We ran LAK on ScSi2NbO8 in I-4m2 (-3.6% biaxial strain in the (110) plane) and found that its volume is 10.2 Å³/atom. When cesium silver antimony chloride in P4/mmm, #123 (at a pressure of 6 GPa) is calculated with PBE, the volume is 27.3 Å³/atom. Experiment gives Cs2AgSbCl6 (Fm-3m) at ambient pressure a volume of 30.32 Å³/atom (213 K, diffraction). When cubic perovskite cesium lead bromide ((001) plane strained biaxially by +0.75%) is calculated with PBE, the volume is 43.9 Å³/atom. As measured, unstrained CsPbBr3 (Pm-3m) has a volume of 40.45 Å³/atom (diffraction). When In2GaP3 in P3m1 is calculated with PBE, the volume is 24.6 Å³/atom. When CuH12N2O6Sn in P-1, #2 ((100) plane strained biaxially by -1.5%) is calculated with rev-vdW-DF2, the volume is 7.6 Å³/atom. Measurements on unstrained CuH12N2O6Sn (P-1) find a volume of 7.88 Å³/atom (diffraction). We ran PBEsol on HfO6Pb2Ti in Amm2, #38 and found that its volume is 13.2 Å³/atom. We ran r2SCAN on ordered ZnSe0.6Te0.4 in Imm2, #44 (+1% strain applied along the [001] axis) and found that its volume is 25.0 Å³/atom. We ran PBEsol on CoGeLi2O4 in P2/m, #10 (+2% strain applied along the [010] axis) and found that its volume is 8.9 Å³/atom. We ran MACE-MPA-0 (machine-learned potential) on TaAs in I41md (-0.5% biaxial strain in the (001) plane) and found that its volume is 17.4 Å³/atom. We ran PBEsol on Ca2FeO6Sn in P4/mmm, #123 and found that its volume is 11.8 Å³/atom. When GeO8SiSn2 in Cmm2, #35 is calculated with PBE, the volume is 10.7 Å³/atom. We ran GFN1-xTB (tight binding) on Bi3Se2Te in P-3m1, #164 and found that its volume is 28.1 Å³/atom. We ran PBE on Au2Cu2In3Sn in Pmm2, #25 ((001) plane strained biaxially by -0.5%) and found that its volume is 20.2 Å³/atom. We ran PBEsol on AlGaIn2O6 in R3, #146 ((11-20) plane strained biaxially by +0.75%) and found that its volume is 10.7 Å³/atom. We ran r2SCAN on As2B5InSb4 in P3m1, #156 and found that its volume is 18.9 Å³/atom. When A15 Nb3Sn in Pm-3n (at 6 GPa) is calculated with PBEsol, the volume is 17.6 Å³/atom. Experimentally, Nb3Sn (Pm-3n) at ambient pressure has a volume of 18.42 Å³/atom (diffraction). When S5TaV in I4mm, #107 (at a pressure of 1 GPa) is calculated with PET-OMAD-S (machine-learned potential), the volume is 30.2 Å³/atom. When W3MoC4 in Imm2 (-0.75% uniaxial strain along [100]) is calculated with MACE-MPA-0 (machine-learned potential), the volume is 10.2 Å³/atom. We ran LDA on Ge3Sb4 in P63/m and found that its volume is 32.1 Å³/atom. We ran LDA on AlB2-type zirconium diboride and found that its volume is 9.9 Å³/atom. Experiment gives ZrB2 (P6/mmm) a volume of 10.18 Å³/atom (diffraction). When orthorhombic palladium disulfide is calculated with rev-vdW-DF2, the volume is 18.9 Å³/atom. Experiment gives it a volume of 18.99 Å³/atom (diffraction). We ran PBE on ordered InSb0.6As0.4 in I-4m2, #119 ((001) plane strained biaxially by -0.75%) and found that its volume is 33.5 Å³/atom. We ran PBE on ZnGeN2 in P3m1 and found that its volume is 12.0 Å³/atom. In the lab, ZnGeN2 (Pna21) shows a volume of 11.40 Å³/atom (diffraction). When Mg2TiGeO6 in R3 (at 10 GPa) is calculated with PET-OMat-S (machine-learned potential), the volume is 9.8 Å³/atom. We ran LDA on GeNi3Si2 in Pm, #6 and found that its volume is 11.5 Å³/atom. We ran r2SCAN+rVV10 on zinc-blende Si0.5Sn0.5 and found that its volume is 27.1 Å³/atom. We ran PET-OMat-S (machine-learned potential) on Co3Fe4Pd in Im-3m, #229 and found that its volume is 12.2 Å³/atom. When F12GaRb4V in P-3m1, #164 (+3% strain applied along the [0001] axis) is calculated with r2SCAN+D3(BJ), the volume is 16.3 Å³/atom. We ran Stillinger-Weber (force field) on CdZnTe2 in P3m1 and found that its volume is 31.0 Å³/atom. We ran r2SCAN on Mo2N3W in P6_3/mmc, #194 and found that its volume is 10.0 Å³/atom. When As2GaIn2N in Imm2, #44 ((010) plane strained biaxially by +0.8%) is calculated with PET-OMat-S (machine-learned potential), the volume is 22.6 Å³/atom. When Sn4SSeTe2 in P2/m (-1.5% biaxial strain in the (001) plane) is calculated with PBE, the volume is 28.8 Å³/atom.